Compound; Space group; System; experiment; Theory; Result
Ni9Pt2Mn; P4/mmm; -; -; DFT (PBE); average volume per atom 12.0 Å³ per atom
Bi2Al4O9; Pbam; +1% uniaxial strain along [010]; "Bi2Al4O9 (Pbam): a = 7.725, b = 8.116, c = 5.698 Å (300 K, diffraction, on the paper's own axes); unstrained Bi2Al4O9 (Pbam): density 6220 kg/m³"; DFT (PBE); "lattice parameter a 7.770 Å; b lattice parameter 8.324 Å; c lattice constant 5.756 Å; D_calc 5.975 g/cc; average nearest-neighbor distance ⟨d_NN⟩ 1.872 Å; distance from bismuth to the closest atom in its first coordination shell 2.176 Å"